DFT results

With PET-OMat-S (machine-learned potential), we obtain for chalcopyrite beryllium silicon nitride (No. 122) an average volume per atom of 8.5 Å³ per atom. When BeSiN2 (Pna21) is measured, the volume is 8.36 Å³/atom (diffraction).
Calculations on trigonal MgZnSSe (No. 156) with HSE06+D3(BJ) yield a computed bandgap of 2.95 eV.